Simulation summary

| crystal | space group | case | theory | remark | volume per atom [Å³ per atom] | measured |
|---|---|---|---|---|---|---|
| Rb2LiIrBr6 | P-3m1 | - | r2SCAN | - | 30.5 | - |
| Sn2Si2CGe3 | Amm2 | ε_[001] = -3%, uniaxial | HSE06 | - | 21.2 | - |
| BaHgAsH | P4/nmm | - | mBEEF | doubtful: it relaxed to a cell whose proportions differ from the given one's by over 8% | 23.6 | - |
| In2SiGeO7 | P21 | - | MACE-MPA-0+D3(BJ) (machine-learned potential) | - | 12.6 | - |
| Y4Sc | I4/m | - | optPBE-vdW | - | 30.6 | - |
| KIn2TaSe4 | I-42m | - | WC | - | 29.2 | - |
| Zn3Cd2In2S8 | F222 | - | HSEsol | - | 22.6 | - |
| CaGeO3 perovskite | Pnma | ε_[001] = +1%, uniaxial | r2SCAN+D3(BJ) | - | 10.3 | unstrained CaGeO3 (Pnma): volume = 10.32 Å³/atom (diffraction) |
| ordered Hg0.75Zn0.25Te | Pm | ε_[100] = -2.4%, uniaxial | r2SCAN | - | 33.3 | - |
| AcAg2BS4 | I222 | -2.4% uniaxial strain along [100] | HSE06 | - | 20.0 | - |
| RbTlI2O6 | Pm | - | SevenNet-l3i5 (machine-learned potential) | - | 19.7 | - |
| CaY2GeO6 | R-3 | - | MS1 | - | 12.8 | - |
| Cu2NiCo | P4/mmm | - | EAM (force field) | - | 11.4 | - |
| Bi2Se3 | P21/m | - | PET-OMAD-S (machine-learned potential) | - | 30.3 | Bi2Se3 (R-3m): volume = 28.38 Å³/atom (diffraction) |
| Rb2NaRhF6 | Fm-3m | - | LDA | - | 14.2 | volume = 15.31 Å³/atom (diffraction) |
| ordered Cd0.5Hg0.5Se0.5Te0.5 | R3m | biaxially strained by +3% in the (0001) plane | Stillinger-Weber (force field) | - | 31.9 | - |